Simulation summary

| Compound | Space group | Case | Method | Calculated band gap Eg [eV] | expt. |
|---|---|---|---|---|---|
| ordered W0.5Mo0.5S2 | P-6m2, No. 187 | (0001) biaxial strain, ε = -2.4% | GW (G₀W₀@LDA) | 1.3 | unstrained W0.5Mo0.5S2 (alloy, P63/mmc): band gap 1.4 eV (photoluminescence at ambient conditions) |
| MoTe4Ti | P4/mmm, No. 123 | (001) biaxial strain, ε = +1.5% | vdW-DF-cx | 0.0 | - |
| ordered Al0.75In0.25N | Cm, No. 8 | under uniaxial strain of -0.75% in the [010] direction | DFT (PBEsol) | 2.2 | - |
| w-BN | - | (0001) biaxial strain, ε = +2% | GW (G₀W₀@PBE) | 6.9 | unstrained BN (h-BN, P63/mmc): band gap 6.1 eV |
| Cs2NaBiI6 | I4/mmm | - | HSE06 hybrid DFT | 3.1 | - |
| B2N3Sb | P63/mmc, No. 194 | - | HSE06 hybrid DFT | 0.0 | - |
| ordered In0.4Ga0.6P0.4As0.6 | Cm, No. 8 | +1.5% (010) biaxial strain, out-of-plane dimension fixed | HSE06@PBE | 0.9 | - |
| WHfSe4 | - | sheet | vdW-DF-C09 | 0.0 | - |
| AsBaCdF | P4/nmm, No. 129 | - | TPSS | 1.1 | - |
| SSeSn | C2/m, No. 12 | under uniaxial strain of +0.5% in the [010] direction | PBE+D3(BJ) | 0.7 | SSeSn (alloy, P-3m1): band gap 1.59 eV (nanostructure, diffuse reflectance) |
| Cu3Ni3Sn2 | P-6m2, No. 187 | +4.5% shear deformation between [11-20] and [1-100] | r2SCAN meta-GGA | 0.0 | - |
| HfWMo2N4 | P3m1 | at 2.5 GPa | DFT (PBEsol) | 0.0 | - |
| ordered ZnS0.5Se0.5 | P-4m2, No. 115 | (100) biaxial strain, ε = +3% | PBE0@PBE | 3.1 | - |
| Cd6STe6Zn | Cm, No. 8 | (100) biaxial strain, ε = -0.5% | DFT (PBEsol) | 0.6 | - |
| O4TaY | P-4m2, No. 115 | at 4.5 gigapascals | WC | 2.2 | O4TaY (phase not stated) at ambient pressure: optical gap 5.2 eV (luminescence excitation spectrum) |
| Mo2O12TeW | P4, No. 75 | -2.25% (100) biaxial strain, out-of-plane dimension fixed | B3LYP | 2.3 | - |
| SnMgO2 | P4mm | at 6 GPa | PBE0@PBE | 2.2 | - |
| CoSbS | P213 | -0.8% biaxial strain in the (001) plane | PBE0 | 2.0 | CoSbS (Pbca): optical gap 0.62 eV (roughly, below 200 K, by extrapolating the optical absorption edge, on a single crystal) |
| Sr3ZrTi2O9 | P-3m1 | +0.75% shear strain between [11-20] and [0001] | WC | 2.1 | - |
| GaO6Pb2Sb | P4/mmm, No. 123 | +2% (100) biaxial strain, out-of-plane dimension fixed | PBE0@PBE | 2.3 | - |
| RbAu3Se2 | P-3m1 | - | PBEsol+D3(BJ) | 0.8 | - |
| cubic perovskite BaO3Sn | - | under uniaxial strain of +0.5% in the [001] direction | HSE06@PBE | 2.5 | BaO3Sn (cubic perovskite, Pm-3m): band gap 2.99 eV (single crystal, 298 K, indirect, melt-grown, undoped, optical absorption) |
| Ge5Si7 | Cm, No. 8 | (001) biaxial strain, ε = +0.5% | DFT (PBE) | 0.5 | - |
| AsCd2Cl | P3m1, No. 156 | (0001) biaxial strain, ε = +1.2% | DFT (PBE) | 0.0 | - |
| AlBN2 | P-6m2, No. 187 | - | HSE06 hybrid DFT | 3.6 | - |
| AuPd | R-3m, No. 166 | +2.25% (10-10) biaxial strain, out-of-plane dimension fixed | r2SCAN meta-GGA | 0.0 | - |
| O6PbSc2Sn | R3, No. 146 | - | DFT-LDA | 2.2 | - |
| SeTeW | R3m, No. 160 | - | r2SCAN+rVV10 | 0.8 | - |
| In5AlN6 | P3m1 | - | HSE06+D3(BJ) | 0.8 | - |
| KSe2Ti | R3m, No. 160 | (0001) biaxial strain, ε = -3% | DFT-LDA | 0.0 | - |
| B5N8Sb3 | P3m1, No. 156 | lattice fixed to that of Al3B5N8 | vdW-DF | 0.0 | - |
| SnHfO4 | P21/c | - | PBE0@PBE | 4.8 | - |